Simulation summary

- orthorhombic MnCoF$_4$ (space group Cmm2), O atom occupying a F lattice site (OF) (next to 2 Co and 1 Mn), 1/16 substitution: LDA+U (remark: doubtful) calculated maximum bandgap in the neighbourhood of the Fermi energy 0.845 eV
- 2H-WS$_2$ (space group P6$_3$/mmc), freestanding sheet, 4 ML: LDA calculated bandgap 1.1 eV [experiment: WS2 (P63/mmc): band gap = 2.73 eV (monolayer, two-photon absorption)]
- cubic PdHf$_2$ (space group Fm-3m), neutral interstitial O ($\mathrm{O_{i}}$), 24 atoms/cell: r2SCAN maximum host-atom displacement 0.141 Å
- anti-rutile Ti$_2$N, neutral interstitial H ($\mathrm{H_{i}}$), 24 atoms/cell: PBEsol average DOS within approximately ±0.4 eV of the Fermi level 0.474 states/eV per atom
- trigonal Mo$_4$SSe$_3$Te$_4$ (space group P3m1), Sb atom occupying a Te lattice site (SbTe) (site 4 of 4), 1/12 substitution: LDA (remark: doubtful) calculated maximum bandgap in the neighbourhood of the Fermi energy 0.253 eV
- rhombohedral InGaS$_2$ (space group R3m), freestanding sheet, 2 ML: HSE06@PBE calculated bandgap 2.3 eV
- Bi2Te3-type In$_2$Te$_3$, freestanding sheet, 3 ML: PBE+D3(BJ) average nearest-neighbour interatomic distance 2.942 Å, separation of the outermost nuclei along the surface normal 25.71 Å, average interlayer distance d 9.405 Å
- 15R-ZnS (space group R3m), (11-20) surface, 5.7 Å film: PET-OMat-S+D3(BJ) (machine-learned potential) specific surface energy 0.7 J/m²
- rutile MgF2 (space group P42/mnm), (100) surface, 11.7 Å film: PBE average nearest-neighbour interatomic distance 1.977 Å, separation of the film's two opposite outermost atomic planes 11.39 Å, shortest interatomic distance 1.918 Å
- orthorhombic PtNiGe$_2$ (1 0 0) (space group Pmn2$_1$), film thickness 5.4 Å: PBE E$_{vac}$ − E$_F$ 4.6 eV
- tetragonal CoPdPt$_2$Ge$_2$Si$_2$ (space group I4mm): MACE-MPA-0 (machine-learned potential) E$_{form}$ -0.4 eV/atom
- orthorhombic Ti$_2$N$_2$FBr (space group Pmm2): PBE+D3(BJ) average volume per atom 15 A^3/atom